Simulation summary

formula; symmetry; case; theory; remark; result; measured
GeSc2S2Te2; No. 44; -0.75% [010] uniaxial strain; DFT-PBEsol; -; cell volume per atom 24 Å³/atom; -
Co6GaAl5; Cmmm; -0.5% biaxial strain in the (001) plane; DFT (r2SCAN); -; "cell parameter a 3.978 Å; cell length b 11.93 Å; lattice parameter c 5.676 Å; ρ_calc 6.883 g/cc; average nearest-neighbour interatomic distance 2.438 Å; smallest first-neighbour distance of cobalt 2.435 Å"; -
SnIn2P; No. 194; -; MACE-MPA-0 (machine-learned potential); -; compression modulus 47 GPa; -
HfMnCu2S4; No. 121; +1% isotropic strain within the (010) plane; DFT-PBEsol; -; "maximum atom-resolved spin moment 3.957 Bohr magnetons; strain energy per atom 1.226 meV per atom; average of the two in-plane principal stresses (tension taken as positive) 1.023 GPa"; -
SrHOCl; No. 186; -; DFT-PBEsol; -; computed direct band gap 4.976 eV; -
BaPbTi2O6; Pmm2; -; TPSS; doubtful; directionally averaged hole effective mass (harmonic mean) 0.908 m₀; -
SnMg2SrGe; No. 107; -; vdW-DF2; doubtful: it includes the strain energy of another functional's geometry; enthalpy of formation -0.4 eV per atom; -
AgTa; No. 129; -; hybrid DFT (HSE06); -; computed energy band gap 0.0 eV; -
SrCdSSe; R3m; -; hybrid DFT (HSE06); -; computed energy band gap 2.6 eV; -
LiPd8; No. 139; using the Pd8Cu cell parameters; DFT-PBEsol; -; "electronic DOS in a window of about ±0.2 eV centered on the Fermi energy 1.290 states/eV per atom; G_VRH 63.60 GPa; Hill Young's modulus EH 170.5 GPa; elastic constant C11 286.0 GPa; elastic constant C12 96.46 GPa; elastic constant C13 151.9 GPa"; -
CoPd3; No. 194; +1.5% biaxial (0001) strain at constant perpendicular cell length; DFT (LDA); -; "electronic DOS in a window of about ±0.2 eV centered on the Fermi energy 1.482 states/eV per atom; degree of spin polarisation around EF -74.70 %; maximum atom-resolved spin moment 2.130 Bohr magnetons"; unstrained CoPd3 (phase not stated): ordered moment 1.92 μB (for Co, neutron diffraction)
Ga4Ti3; No. 71; -1% [100] uniaxial strain; DFT (r2SCAN); -; "largest Ga–ligand distance in the first coordination shell 3.040 Å; average strain perpendicular to the loading direction 0.278 %"; -
T-yttrium niobate; -; -; GLLB-SC; -; computed energy band gap 6.5 eV; YNbO4 (monoclinic fergusonite, C2/c): band gap 4.55 eV (powder, UV-vis diffuse reflectance)
Ga3In3AsN5; No. 6; -; hybrid DFT (HSE06); -; average electron effective mass 0.11 m₀; -
PrVOSe2; C2/m; -1.5% biaxial strain in the (001) plane; DFT (r2SCAN); -; net spin moment 0.8 Bohr magnetons per atom; -
L10 HgPd; -; shear strain of +1.5% between the [100] and [001] directions; MACE-MPA-0 (machine-learned potential); without LO-TO splitting; ω_max(Γ) 142 1/cm; -
orthorhombic bismuth selenide; No. 62; +1.5% [010] uniaxial strain; DFT (r2SCAN); -; computed direct band gap 1.238 eV; Bi2Se3 (layered, ambient-pressure phase, R-3m): band gap 0.16 eV (optical)
Mo2W3Ni; Amm2; at 8 GPa; DFT (r2SCAN); -; computed energy band gap 0.0 eV; -
Ga2TeSe2; P1; -2.4% biaxial strain in the (001) plane; GLLB-SC; -; computed energy band gap 2.0 eV; -
CoCeSb2; No. 129; magnetic configuration: parallel; DFT (LDA); -; maximum atom-resolved spin moment 0.873 Bohr magnetons; -
Zn3Ni; No. 139; -; rMS-RPBEl; -; "electronic DOS in a window of about ±0.2 eV centered on the Fermi energy 0.291 states/eV per atom; average band velocity magnitude at EF 8.012 10⁵ m/s"; -
Cu3WTi3; No. 160; -; SevenNet-0 (machine-learned potential); doubtful: it relaxed to a cell whose proportions differ from the given one's by over 8%; cell volume per atom 15 Å³/atom; -
MgLi2GeS4; I-42m; -; DD-r²SCANH; -; computed direct band gap 4.591 eV; -
Al7N2P5; No. 119; -; DFT-PBEsol; -; "directionally averaged hole effective mass (harmonic mean) 0.375 m₀; median of the energy distribution of optical transitions 4.960 eV"; -